Computed values

Q: What does r2SCAN meta-GGA give for a neutral Cd vacancy in KCdCO3F (space group P-6c2) (42-atom cell, from the pure elements)?
A: The defect formation enthalpy ΔHf is 5.78 eV.

Task: estimate the DFT (PBEsol) result for In-site Si (SiIn) (8-fold site) in Sr3Mg2In9 (space group C2/m) (1/18 substitution).
Answer: ΔE_sub 0.79 eV

Task: estimate the r2SCAN meta-GGA result for a neutral P-on-As antisite (site 4 of 5) in In4Al3P2As5 (space group P1) (28-atom cell).
Answer: average outward displacement of the defect's nearest neighbors -0.060 angstrom and maximum atomic displacement in the host lattice 0.063 angstrom

Q: What does SevenNet-0 (machine-learned potential) give for Hf3Zr6N (space group Cmc21) (remark: without LO-TO splitting)?
A: The highest Γ-point phonon frequency is 498 cm-1.

Q: What does WC give for beta-cristobalite silica (space group I-42d)?
A: The compression modulus is 28 GPa.
Measurements on SiO2 (P42/mnm) find a bulk modulus of 294 GPa (polycrystal, synchrotron X-ray P-V-T).

Q: What does HSE06 hybrid DFT give for a neutral Sn-on-Cd antisite in ilmenite CdSnO3 (space group R-3) (40-atom cell, from the pure elements) (remark: doubtful: it includes the strain energy of another functional's geometry)?
A: The defect formation enthalpy ΔHf is 1.08 eV.

Q: What does HSE06 hybrid DFT give for the (11-20) surface plane of InAlAsSb (space group P3m1) (10.8 Å thick)?
A: The calculated Eg is 1.42 eV.

Q: What does rigid-ion Morse (force field) give for CaSnGe3O9 (space group C2)?
A: The polycrystalline shear modulus in the Voigt-Reuss-Hill approximation is 45.79 GPa, the Hill-averaged Young's modulus is 117.8 GPa, the largest normal-mode wavenumber at the simulation cell's Brillouin-zone center is 994.0 cm-1, the E_mix (ref. CaGe4O9 and CaSn4O9, both C2) is -56.52 meV/atom, the ν_VRH is 0.287 and the longitudinal acoustic velocity (polycrystalline average) is 5.815 km s⁻¹.

Q: What does PET-OMat-S (machine-learned potential) give for YScPd2Ga2 (space group P-3m1)?
A: The ΔHf is -0.86 eV per atom.

Task: estimate the r2SCAN meta-GGA result for Ca3YAu4 (space group Im-3m).
Answer: near-Fermi-level density of states (DOS, window half-width ≈ 0.4 eV) 0.606 states/eV per atom

Q: What does DFT-LDA give for the (110) surface of CsPdBr3 (space group C2/c) (19.0 Å film)?
A: The ionization potential (IP) is 5.13 eV.

Q: What does r2SCAN+SOC give for the (101) surface plane of RhPt5Pd4 (space group P4/mmm) (10.9 Å thick) (remark: doubtful: it includes the strain energy of another functional's geometry)?
A: The surface energy γ is 2.00 J m-2.

Q: What does r2SCAN meta-GGA give for a neutral Se vacancy (VSe) (site 4 of 6) in CdHg2Zn3Se6 (space group Pmm2) (24-atom simulation cell)?
A: The average outward displacement of the defect's nearest neighbors is -0.283 angstrom and the maximum atomic displacement in the host lattice is 0.760 angstrom.

Q: What does optPBE-vdW give for the (10-10) surface plane of MgCu3Zn2 (space group P63/mmc) (10.8 Å thick) (remark: doubtful: it includes the strain energy of another functional's geometry)?
A: The surface energy γ is 1.38 J m-2.

Task: estimate the DFT (PBEsol) result for the (010) surface plane of Ru2CuAl3 (space group Cmmm) (12.5 Å thick).
Answer: electron work function 4.83 eV

Task: estimate the HISS result for the (100) surface plane of LaRhAsF (space group P4/nmm) (12.0 Å thick) (remark: doubtful: it includes the strain energy of another functional's geometry).
Answer: surface energy γ 0.97 J m-2

Q: What does DFT (PBEsol) give for Al-site Ga (GaAl) (next to 8 Al and 6 Cr) in CrAl2 (space group Cmcm) (1/32 substitution)?
A: The near-Fermi-level density of states (DOS, window half-width ≈ 0.4 eV) is 0.511 states/eV per atom, the total spin magnetic moment of the cell is 0.001 Bohr magnetons and the highest spin moment of any atom is 1.845 Bohr magnetons.

Task: estimate the HSEsol result for the (010) surface plane of Zr4Zn2S (space group C2/m) (9.4 Å thick).
Answer: near-Fermi-level density of states (DOS, window half-width ≈ 0.2 eV) 0.684 states/eV per atom

Task: estimate the PBEsol+DMFT result for Li substituting for Al in Fe3Al (space group Fm-3m) (1 in 8).
Answer: largest persistent d-electron local moment in the paramagnet 2.199 Bohr magnetons and largest unscreened (instantaneous) d-shell local moment 2.532 Bohr magnetons

Q: What does optB86b-vdW give for the (110) surface plane of Y5Ru4Ni (space group P4/mmm) (9.5 Å thick) (remark: doubtful)?
A: The near-Fermi-level density of states (DOS, window half-width ≈ 0.2 eV) is 0.973 states/eV per atom.

Q: What does HISS give for the (10-10) surface plane of Pd2Te3 (space group P-3m1) (14.2 Å thick)?
A: The electron work function is 5.06 eV.

Q: What does r2SCAN meta-GGA give for the (110) surface plane of Pd3CuIn2 (space group P4/mmm) (9.2 Å thick)?
A: The average nearest-neighbor distance is 2.673 angstrom, the film thickness t from the outermost nuclear positions is 7.458 angstrom and the shortest interatomic distance is 2.591 angstrom.

Q: What does DFT (PBEsol) give for the (001) surface plane of MnSi2 (manganese disilicide) (space group I4/mmm) (3.7 Å thick)?
A: The electron work function is 4.79 eV.

Task: estimate the SevenNet-l3i5 (machine-learned potential) result for a neutral Pb vacancy in CaRuPb2O6 (space group P21/c) (40-atom cell, from the pure elements).
Answer: defect formation enthalpy ΔHf 2.90 eV

Task: estimate the DFT (PBEsol) result for In3AlN2As2 (space group Cm).
Answer: near-Fermi-level density of states (DOS, window half-width ≈ 0.4 eV) 0.164 states/eV per atom

Q: What does r2SCAN+rVV10+SOC give for the (110) surface of Y4CN (space group Imma) (5.0 Å film)?
A: The calculated Eg is 0.00 eV.

Task: estimate the DFT (PBEsol) result for the (100) surface plane of SrPdAgSi2 (space group I-4m2) (8.7 Å thick).
Answer: calculated Eg 0.00 eV

Task: estimate the HSE06 hybrid DFT result for the (100) surface plane of Co2Ni3Al2 (space group C2/m) (3.7 Å thick) (remark: doubtful: the cells may be in different spin or electronic states, so their differences needn't come from the stated change).
Answer: magnetization M 0.81 μ_B/atom

Q: What does HSE06 hybrid DFT give for Ge-site Ag (AgGe) (site 2 of 2) in ScGe2BiSe5 (space group P3m1) (1/8 substitution) (remark: doubtful: it includes the strain energy of another functional's geometry)?
A: The ΔE_sub is -0.04 eV.

Task: estimate the SCAN+rVV10 result for Hf2CrN3 (space group P-3m1).
Answer: near-Fermi-level density of states (DOS, window half-width ≈ 0.4 eV) 0.259 states/eV per atom, spin polarization near the Fermi level -30.72 % and highest spin moment of any atom 2.344 Bohr magnetons

Q: What does r2SCAN meta-GGA give for gamma-zirconium monohydride (space group P42/mmc)?
A: The volume per atom is 13.1 Å³/atom.
As measured, it has a volume of 13.01 Å³/atom (diffraction).

Q: What does PET-OMAD-S (machine-learned potential) give for the (010) surface plane of LaY5Bi6 (space group C2/m) (6.7 Å thick)?
A: The surface energy γ is 1.02 J m-2.